Computed values

Crystal & Space group & System & Functional & Remark & Result & experiment \\
\hline
Pb5 S1 Te4 & R-3m & (11-20)-oriented surface, 6.7 Å film & rSCAN & - & ionization potential 4.49 eV & - \\
Pt5 W1 & R32 & - & HSE & doubtful: it includes the strain energy of another functional's geometry & E_f -0.20 eV/atom & - \\
palladium tetrafluoride (PdF4) & Cmce & two-dimensional (2D) nanosheet, 1 layer & rev-vdW-DF2 & - & WF 9.26 eV & - \\
MgCu2Zn4 & I4/mmm & - & GGA-PBEsol & - & B0 100 GPa & - \\
Mg2LaCd3 & Amm2 & - & r²SCAN & - & E_f -0.18 eV/atom & - \\
Ga3 La1 Rh1 & I4mm & (100)-oriented surface, 8.6 Å film & DFT-LDA & - & DOS within ~0.2 eV of EF 0.616 states/eV per atom & - \\
Ga2 O1 Ti6 & Fm-3m & neutral oxygen vacancy, 36-atom cell, from the pure elements & MACE-MPA-0 (machine-learned potential) & - & defect formation energy 5.77 eV & - \\
α-iron & - & - & DFT-LDA & - & magnetic moment 2.01 μ_B/atom & saturation moment per atom = 2.22 μB (magnetization) \\